With HSE06, we obtain for monoclinic Mg2InSbN4 (Pc, No. 7) a calculated bandgap energy of 2.34 eV. Calculations on orthorhombic TbBiSe3 (Pnma, No. 62) with r2SCAN+rVV10 yield a volumetric mass density of 7.65 g/cm3 and a formation energy with respect to competing phases of 53 meV per atom. Calculations on cubic Gd3AlO (Pm-3m, No. 221) with r²SCAN yield a maximum atomic magnetic moment μ_max of 7.02 μB, a saturation magnetisation μ_0M_s of 0.00 T, a spin polarization ratio at the Fermi energy (absolute value) of 0.00 % and an energy of the lowest non-ferromagnetic order relative to the ferromagnetic state of -17 meV per magnetic atom. Calculations on the Ni_i defect in orthorhombic Zn2TaN3 (Cmc2_1, No. 36) with r2SCAN, against HSE06's band edges yield a donor CTL below the CB minimum of 1.69 eV and a deepest defect transition level, from the nearer of the VBM and CBM of 1.69 eV. Calculations on rhombohedral GeAs2Te4 (R3m, No. 160) with r2SCAN+D4 yield an E_form of 0.00 eV/atom. Calculations on monoclinic Ga4TiO8 (C2/m, No. 12) (pH: 1) with a Pourbaix diagram (r2SCAN, with tabulated energies of ions and oxides) yield an energy above the Pourbaix hull at pH = 1 and E = 1.23 V of 0.11 eV/atom, a fraction of atoms, not counting oxygen and hydrogen, that pass into solution or the gas phase at pH 1 and a potential of 1.23 V of 100 % and a volume of O-bearing solid corrosion products normalized to the volume of material consumed (pH 1, 1.23 V) of 0.0. Calculations on rhombohedral Te7O6F30 (R-3, No. 148) with r2SCAN+rVV10 yield a rigidity modulus of 12 GPa and a Young's modulus of 29 GPa. Calculations on the (10-10) surface of Ti3GeC2 (P63/mmc) with r2SCAN+rVV10 yield a work function Φ of 4.05 eV. Calculations on the (110) surface of MnFeCo2 (Fm-3m) with r²SCAN yield a work function Φ of 4.71 eV. Calculations on monoclinic strontium aluminate with G0W0@r2SCAN (with r2SCAN's spin-orbit coupling added) yield a minimum vertical band gap from one-shot GW with spin-orbit coupling of 7.41 eV and a calculated difference between the direct and fundamental band gaps (G0W0+SOC) of 0.09 eV. With r²SCAN, we obtain for Sr7V4Te12O41 (P-1) a net magnetic moment μ of 0.00 Bohr magnetons per atom. With an optimally tuned hybrid (PBE-based, with a spin-orbit correction), we obtain for monoclinic Ga3AlN4 (Pm, No. 6) a calculated lowest direct band gap minus fundamental band gap from the optimally tuned hybrid of 0.00 eV. Calculations on triclinic SrLa2Co3O9 (P-1, No. 2) with r²SCAN yield an E_form of -2.37 eV/atom. Calculations on a (100) slab of orthorhombic FeNiSi (Pnma, No. 62) with r²SCAN yield an E_surf of 2.25 J m-2. With r²SCAN, we obtain for triclinic AgCuZnSiTeS3 (P1, No. 1) a calculated bandgap energy of 1.59 eV. With HSE06, we obtain for trigonal AlSiO3 (P-31m, No. 162) a calculated minimum direct energy gap of 7.25 eV.